Calculated properties

Crystal & Space group & System & observed & Theory & Remark & Result \\
\hline
AlBiO$_{4}$ & P3$_{1}$21 & - & - & AM05 & - & calculated direct gap E$_{g}$,dir 1.359 eV \\
Pb$_{4}$MgS$_{3}$Se$_{2}$ & I4mm & - & - & GGA-PBEsol & - & calculated direct gap E$_{g}$,dir 0.525 eV \\
Cu$_{2}$TeF$_{6}$ & P$\bar{3}$1m & - & - & DD-RSH-CAM & - & calculated direct gap E$_{g}$,dir 4.833 eV \\
Cd$_{5}$ZnS$_{3}$Se$_{3}$ & R3 & - & - & r²SCAN & - & calculated direct gap E$_{g}$,dir 1.205 eV \\
Pb2HgSn3Se6 & C2/m & -2% uniaxial strain along [010] & - & HSE & - & calculated direct gap E$_{g}$,dir 0.709 eV \\
Pb3Sn2Se4Te & R3m & +6.75% shear strain between [0001] and [1-100] & - & optB88-vdW & doubtful: the gap is so narrow that the bands may be crossed or inverted & calculated direct gap E$_{g}$,dir 0.107 eV \\
AgIn$_{3}$Sb$_{2}$Te$_{2}$ & P$\bar{4}$m2 & (001) plane strained biaxially by +3%, remaining dimensions unchanged & - & HSE & - & calculated direct gap E$_{g}$,dir 0.200 eV \\
Ge$_{2}$SSe$_{3}$ & Cm & biaxially strained by -3.6% in the (001) plane & - & MVS & - & calculated direct gap E$_{g}$,dir 1.762 eV \\
Cd$_{4}$SSe$_{3}$ & Pm & biaxially strained by -1.6% in the (001) plane & - & r²SCANh & - & calculated direct gap E$_{g}$,dir 1.711 eV \\
Al5BN6 & P31m & +3% uniaxial strain along [0001] & - & GLLB-SC & - & calculated direct gap E$_{g}$,dir 6.774 eV \\
lanthanum scandium oxide & P6$_{3}$/mmc & - & LaScO3 (Pnma): band gap 6.0 eV (onset of optical conductivity) & r²SCANh & - & calculated direct gap E$_{g}$,dir 4.732 eV \\
SrAlGaB$_{2}$O$_{7}$ & R3 & biaxially strained by -3% in the (0001) plane & - & r²SCAN0 & - & calculated direct gap E$_{g}$,dir 7.248 eV; strain energy 14.96 meV per atom; mean in-plane normal stress in the tension-positive convention -5.683 GPa \\
Na$_{2}$PbI$_{4}$ & Cmmm & biaxially strained by +1.2% in the (001) plane & - & mBJ & - & calculated direct gap E$_{g}$,dir 3.768 eV \\
CsKH$_{2}$I$_{4}$ & I422 & under 0.5 GPa & - & DD-RSH-CAM & - & calculated direct gap E$_{g}$,dir 5.987 eV \\
ScInN$_{2}$ & Pmmn & under 6 GPa & - & TPSS & - & calculated direct gap E$_{g}$,dir 2.031 eV \\
Hf$_{2}$SnS$_{3}$Se$_{3}$ & P3m1 & biaxially strained by +3% in the (0001) plane & - & r²SCAN & - & calculated direct gap E$_{g}$,dir 1.363 eV \\
BePb$_{4}$SSe$_{4}$ & R3m & - & - & optB88-vdW & - & calculated direct gap E$_{g}$,dir 1.212 eV \\
CsH2I & Pmmn & +0.8% biaxial strain in the (001) plane & - & HISS & - & calculated direct gap E$_{g}$,dir 5.860 eV \\
LiSrSb & P6$_{3}$/mmc & - & - & DD-RSH-CAM & - & calculated direct gap E$_{g}$,dir 1.770 eV; median energy of optical transitions 3.640 eV \\
Mg$_{3}$ZnSn$_{2}$O$_{8}$ & P$\bar{3}$m1 & - & - & r²SCAN+rVV10 & - & calculated direct gap E$_{g}$,dir 2.229 eV \\
Bi$_{2}$OS$_{2}$ & Ibam & sheared by +4.5% between the [100] and [001] axes & unstrained Bi2OS2 (tetragonal layered, CeOBiS2 type, P4/nmm): band gap 0.99 eV (powder, diffuse reflectance) & r²SCAN & - & calculated direct gap E$_{g}$,dir 1.850 eV \\
NaLiAg2HfS4 & P-42m & - & - & DSH & - & calculated direct gap E$_{g}$,dir 4.715 eV \\
Si7C & Pm & on the lattice of Ge7C & - & HSE12s & doubtful & calculated direct gap E$_{g}$,dir 0.231 eV \\
ilmenite-type ZnSnO3 & R-3 & - & band gap 3.7 eV (powder, optical absorption) & WC & - & calculated direct gap E$_{g}$,dir 1.584 eV \\